We ran SevenNet-l3i5 (machine-learned potential) on BaCrO$_4$Sr (P2$_1$/m) and found that its lowest zone-centre optic mode frequency (negative when imaginary) is -34.47 cm⁻¹.
We ran r²SCAN+SOC on the (100) surface of Ta2Nb (I4/mmm) (8.2 Å film) and found that its work function φ is 3.6 eV.
When a (110) slab of Ir$_4$Ru (I4/m) (8.5-Å-thick slab) is calculated with r²SCAN, the average nearest-neighbor distance is 2.603 Å, the film thickness (nucleus to nucleus) is 7.391 Å and the min. internuclear distance is 2.572 Å.
When InMgN$_3$Si (Cc) is calculated with RS-DDH, the theoretical largest E$_g$ near the Fermi energy is 3.651 eV and the theoretical gap between the highest occupied and lowest unoccupied levels is 3.651 eV.
Experiment gives As2CdSr2 (Cmc21) a volume of 28.52 Å³/atom (150 K, diffraction). We ran GGA-PBEsol on As$_2$CdSr$_2$ (Cmc2$_1$) and found that its mean atomic volume is 28 A^3/atom.
When a slab cut parallel to the (110) plane of Al$_2$InNi$_3$ (about 8 Å thick, orientation given in the ordered crystal's axes, with magnesium in place of the outermost aluminum) is calculated with GGA-PBEsol, the work function φ is 4.2 eV.
We ran DFT-LDA on InMgNiPd (F$\bar{4}$3m) and found that its mean density of states in a window of roughly ±0.4 eV centred on E$_F$ is 0.503 states/eV per atom.
When neutral interstitial Cs in AuCs$_2$O$_4$Pd (Amm2) (32-atom simulation cell) is calculated with GGA-PBEsol, the mean density of states in a window of roughly ±0.4 eV centred on E$_F$ is 0.520 states/eV per atom.
We ran DFT-LDA on Co$_6$Ga$_5$Ge (Cmmm) and found that its mean density of states in a window of roughly ±0.4 eV centred on E$_F$ is 0.724 states/eV per atom.
When I substituting for Te in Pb4S2SeTe (P4mm) (1 in 4) is calculated with HSE, the theoretical largest E$_g$ near the Fermi energy is 0.878 eV and the theoretical gap between the highest occupied and lowest unoccupied levels is 0.000 eV.
When a neutral vacancy on the Te sublattice (site 2 of 2) in Sc$_6$SeSi$_2$Te$_3$ (P$\bar{1}$) (36-atom simulation cell) is calculated with rev-vdW-DF2, the mean density of states in a window of roughly ±0.4 eV centred on E$_F$ is 0.463 states/eV per atom.
When a neutral vacancy on the C sublattice (next to 6 V) in CInTiV (P$\bar{3}$m1) (32-atom simulation cell) is calculated with HSE, the mean density of states in a window of roughly ±0.4 eV centred on E$_F$ is 0.323 states/eV per atom.
When a (100) slab of alpha-FHoS (7.5-Å-thick slab) is calculated with r²SCAN (remark: doubtful: the cell isn't fully relaxed), the net spin moment is 1.3 μ_B/atom.
We ran HSE on a Sn dopant on a Pt site in fluorite-type Al$_2$Pt (1-in-16 replacement) and found that its mean density of states in a window of roughly ±0.4 eV centred on E$_F$ is 0.309 states/eV per atom.
We ran r²SCAN on a (11$\bar{2}$0) slab of Cd$_2$CsNaSb$_2$ (P$\bar{3}$m1) (4.8-Å-thick slab) and found that its ionization potential is 3.7 eV.
In the lab, IO3Rb (R3m) shows a band gap of 4.0 eV (powder). We ran HISS+SOC on IO$_3$Rb (Pmn2$_1$) and found that its theoretical min. direct gap is 4.590 eV.
We ran GGA-PBEsol on a (110) slab of InMgPt (I4mm) (14.7-Å-thick slab) and found that its mean density of states in a window of roughly ±0.2 eV centred on E$_F$ is 0.359 states/eV per atom.
When a (001)-oriented surface of ordered Rb0.8K0.2F (I4/m) (11.1 Å thick film) is calculated with HISS, the ionization potential is 8.0 eV.
When a (100) slab of As$_2$BaIrRu (I$\bar{4}$m2) (8.2-Å-thick slab) is calculated with HISS, the mean density of states in a window of roughly ±0.2 eV centred on E$_F$ is 0.314 states/eV per atom.
When a (100) slab of LaPt$_2$TiZn (I$\bar{4}$m2) (4.0-Å-thick slab) is calculated with GGA-PBEsol, the surface energy γ is 1.5 J/m².
We ran r²SCAN on Ag$_2$AsCs$_3$KSb (Pm) and found that its mean atomic volume is 38 A^3/atom.
When Au substituting for Rh in Mn2Ir9Rh (P4/mmm) (1 in 4) is calculated with r²SCAN, the substitution energy E$_{sub}$ is 1.6 eV.
We ran HSE12s on a (100) slab of Co$_2$Ni$_3$Pt$_2$ (C2/m) (8.0-Å-thick slab) (remark: doubtful: it includes the strain energy of another functional's geometry) and found that its surface energy γ is 1.4 J/m².
We ran GGA-PBEsol on InGaAs2 (I-42m) and found that its theoretical gap between the highest occupied and lowest unoccupied levels is 0.000 eV.